Calculated properties

RbIn2GaI8 (P-3); r²SCAN+rVV10; rubidium 4p occupation number per atom 6.0; occupied Rb 4p band center relative to the valence band maximum -11.14 eV; indium 5s occupation number per atom 1.1; occupied In 5s band center relative to the valence band maximum -6.43 eV; indium 5p occupation number per atom 1.7; gallium 4s occupation number per atom 1.9
ordered SnTe0.25Se0.75 (Pm); r²SCAN+rVV10; occupied Te 5p band center relative to the valence band maximum -2.72 eV; selenium 4p occupation number per atom 4.5; occupied Se 4p band center relative to the valence band maximum -3.02 eV
NaBaEuSi3O9 (P212121); r²SCAN; first-order pressure coefficient of the electronic gap 9.6 meV/GPa; calculated slope of E_g versus the natural logarithm of volume -0.74 eV; calculated volume deformation potential of the minimum direct band gap -0.76 eV; relative change in magnetic moment per unit volumetric strain, (dM/M)/(dV/V) 0.08; bulk modulus −V(∂P/∂V) 76.8 GPa
Ca2YNpN4 (P2/m); r²SCAN; ΔE_f -1.59 eV atom⁻¹
Mn2Pd3Ag (P4/mmm); r²SCAN; nearest-neighbour bond length d(Mn–Pd) 2.66 angstrom; nearest-neighbour bond length d(Pd–Ag) 2.86 angstrom
V4Mo3Cr2 (C2/m); r²SCAN; mean Bader effective charge Q_B of V 0.53 e; mean Bader effective charge Q_B of Mo -0.60 e; mean Bader effective charge Q_B of Cr -0.16 e
Cs2KSnF8 (P2/m); r²SCAN; net spin moment with SOC 1.00 μB per formula unit
YPt5Al2 (I4/mmm); r²SCAN; total DOS at the Fermi energy calculated with SOC 0.20 per eV per atom; cohesive energy per atom with spin-orbit coupling (SOC) 5.72 eV atom⁻¹
Y3Fe4B4C3 (I4/mmm); r²SCAN; elastic constant C11 213 GPa; elastic constant C12 110 GPa; elastic constant C13 43.6 GPa; elastic constant C33 289 GPa; elastic constant C44 73.3 GPa; elastic constant C66 158 GPa
MoCoZn2 (P4mm); r²SCAN; mean Mo Bader volume 14.9 Å³; mean Co Bader volume 12.1 Å³; mean Zn Bader volume 13.1 Å³
FrCeS2 (P63/mmc); r²SCAN+rVV10 shifted to the HSE06 gap; ordinary refractive index at 589 nm 2.12; n (E ∥ c, λ = 589 nm) 2.05
BaHgZnF6 (P312); r²SCAN shifted to the HSE06 gap; long-wavelength limit of the optical refractive index n_∞ 1.52; ε_∞ 2.32; real refractive index (589 nm) 1.54; birefringence in the long-wavelength limit 0.022; birefringence at a wavelength of 589 nm 0.024; Abbe number V_d 58
C6H8Br2O2S (P-1); r²SCAN+rVV10; atomic volume 11.9 Å3/atom [observed: volume 12.26 Å³/atom (100 K, diffraction)]
Y4P3 (R-3m); r²SCAN+rVV10; absorption cross section per particle volume (C_abs/V) for a small sphere immersed in water, 400 to 700 nm 16 μm²/μm³; absorption cross section per particle volume (C_abs/V) for a small sphere immersed in water, 700 to 1350 nm 9.5 μm²/μm³
Cs2KNpCl6 (R-3m); r²SCAN+rVV10 shifted to the HSE06 gap; long-wavelength limit of the optical refractive index n_∞ 1.60; ε_∞ 2.57; real refractive index (589 nm) 1.62; birefringence in the long-wavelength limit 0.022; birefringence at a wavelength of 589 nm 0.027; Abbe number V_d 43
SrMgPt2Ga (I-4m2); r²SCAN; absorptive part of the interband relative permittivity at 0.5 eV 52; absorptive part of the interband relative permittivity at 0.75 eV 29; absorptive part of the interband relative permittivity at 1 eV 26; absorptive part of the interband relative permittivity at 1.25 eV 25; absorptive part of the interband relative permittivity at 1.5 eV 19; absorptive part of the interband relative permittivity at 2 eV 13
Sr2O(OH)2 (P-3m1); r²SCAN+rVV10; electron effective mass m_n* (density of states) 0.48 mₑ; electron effective density of states (Nc) at 300 K 8.3e+18 per cm³; energy separation to the next conduction band 2.66 eV; hole effective mass 5.2 mₑ; hole DOS mass m_dh 9.0 mₑ; 300 K effective density of valence-band states N_V 6.8e+20 per cm³
V6PtAs (Pm-3); r²SCAN; V 3d PDOS at E_F (states/eV/V atom) 1.25; Pt 5d PDOS at E_F (states/eV/Pt atom) 0.40; As 4s PDOS at E_F (states/eV/As atom) 0.016; As 4p PDOS at E_F (states/eV/As atom) 0.14
Sr2MgPt2Al (Ibam); r²SCAN; unscreened free-electron (Drude) plasma energy 3.81 eV; minimum unscreened plasma energy over polarizations 2.23 eV; −Re(ε)/Im(ε) at a wavelength of 633 nm 0.64; solar absorptance α_s (opaque) 39 %; luminous transmittance of a 10 nm thick film 36 %; ⟨ε_2^inter⟩ (800–2500 nm) 25
Ca2ZrNbN4 (P2/m); r²SCAN; real permittivity ε′ at 633 nm 5.1; imaginary dielectric function ε_2(633 nm) 0.73
Na4SnO4 (Cmcm); r²SCAN; conduction-band effective mass 0.41 mₑ
La2Co9Al (Cmmm); r²SCAN; lanthanum 5d occupation number per atom 2.6; E_F-referenced center of mass of the occupied La 5d partial DOS -2.83 eV; lanthanum 4f occupation number per atom 0.2; E_F-referenced center of mass of the occupied La 4f partial DOS -1.88 eV; cobalt 3d occupation number per atom 7.7; E_F-referenced center of mass of the occupied Co 3d partial DOS -2.63 eV
C19H16ClNO2 (P-1); r²SCAN+rVV10; electron effective mass at 11° from [1−10] 7.5 mₑ; m_e* at 18° from c 12 mₑ
Ta2CrPt9 (P4/mmm); r²SCAN; abs(C_Q) for Cr 8.93 MHz; highest nuclear quadrupole resonance frequency of chromium 4.47 MHz